Computed values

## rhombohedral ZnGePAs (R3m), at 4 GPa
r²SCAN results
V/N: 20.3 A^3/atom

## rhombohedral lithium titanium carbide LiTi2C (R3m)
PET-OMat-S (machine-learned potential) results
V/N: 15.3 A^3/atom

## hexagonal lithium oxide LiO (P-6m2), at 12 GPa
PET-OMAD-S (machine-learned potential) results
V/N: 7.3 A^3/atom
experiment: LiO (P63/mmc) at ambient pressure: volume 8.47 Å³/atom (diffraction)

## orthorhombic tantalum boride TaB (Cmcm), sheared by +3% between the [100] and [010] axes
HSE results
D(E) averaged from about 0.2 eV below to about 0.2 eV above E_F: 0.184 states/eV per atom
average v_F: 7.360 10⁵ m/s
strain energy: 8.005 meV/atom
shear stress component: 7.686 GPa

## tetragonal LiCuInAlSe4 (I-4)
GGA-PBEsol results
C33: 71.26 GPa
C44: 24.95 GPa
frequency of the highest optical mode at Γ in the computed cell: 389.4 1/cm
excess enthalpy over a mechanical mixture of I-4 Cu2InAlSe4 and I-4 Li2InAlSe4: 7.088 meV/atom
Voigt-Reuss-Hill Poisson ratio ν_VRH: 0.326
longitudinal wave speed c_L in a polycrystal: 4.027 km/s

## tetragonal barium calcium oxide Ba4CaO5 (I4/m)
rigid-ion Morse (force field) results
bulk modulus: 63 GPa

## orthorhombic hafnium vanadium boride HfVB4 (Pmma), SL with (m, n) = (2, 2)
PET-OMat-S (machine-learned potential) results
formation enthalpy: -0.80 eV atom⁻¹

## tetragonal AgLaZnIn2 intermetallic (I4mm)
GGA-PBEsol results
remark: without LO-TO splitting
highest optical phonon frequency at Γ: 216 1/cm

## D019 TiAl3
r²SCAN results
formation enthalpy: -0.36 eV atom⁻¹
experiment: TiAl3 (I4/mmm): formation enthalpy -145.6 kJ/mol (300 K)

## rhombohedral scandium indium yttrium nitride ScIn2YN4 (R3m)
HSE results
calculated lowest direct bandgap: 2.518 eV

## trigonal Ca3S2Se (P-3m1), ε_biax = -3.6% in the (10-10) plane
r2SCANh results
calculated band-gap energy: 2.95 eV

## tetragonal V3Mo2Pd intermetallic (P4/mmm)
r2SCAN-L results
D(E) averaged from about 0.2 eV below to about 0.2 eV above E_F: 1.077 states/eV per atom

## tetragonal barium vanadium oxide Ba2VO4 (I4/mmm)
PET-OMat-S (machine-learned potential) results
lowest optical phonon frequency at Γ (imaginary shown as negative): 95.14 1/cm

## tetragonal InSbS2 (P4/mmm)
LDA results
formation enthalpy: -0.37 eV atom⁻¹

## orthorhombic ZrHf2CN2 (Imm2)
GGA-PBEsol results
formation enthalpy: -1.64 eV atom⁻¹

## tetragonal InGe2NbO8 (I-4m2)
LDA results
electron band mass: 1.20 mₑ

## hexagonal Ca2Cu2AsSb (P-6m2), ε_biax = -2.4% in the (10-10) plane
MS-PBEl results
D(E) averaged from about 0.2 eV below to about 0.2 eV above E_F: 0.170 states/eV per atom
strain energy: 11.10 meV/atom
average in-plane normal stress (+ tensile, − compressive): -3.256 GPa

## rhombohedral iron oxide Fe2O3 (R-3c)
HSE results
maximum local spin moment: 0.954 Bohr magnetons
experiment: ordered moment 5 μB (α, corundum, for Fe, approximate, neutron diffraction)

## NaAsTe2 (R3m)
DD-r2SCANH results
calculated lowest direct bandgap: 1.559 eV

## tetragonal BaYAu2 intermetallic (P4/mmm)
AM05 results
remark: doubtful
D(E) averaged from about 0.2 eV below to about 0.2 eV above E_F: 0.765 states/eV per atom

## tetragonal Sc3CoIrSn intermetallic (I4/mmm)
SevenNet-0 (machine-learned potential) results
V/N: 18.6 A^3/atom

## trigonal zirconium titanium tin carbide ZrTiSn2C4 (P3m1)
r²SCAN results
V/N: 15.5 A^3/atom

## rhombohedral InGaPSb (R3m), uniaxial strain ∥ [0001]: +2.4%
HSE results
calculated band-gap energy: 0.00 eV

## orthorhombic SrRhNi intermetallic (Imma)
SevenNet-0 (machine-learned potential) results
formation enthalpy: -0.15 eV atom⁻¹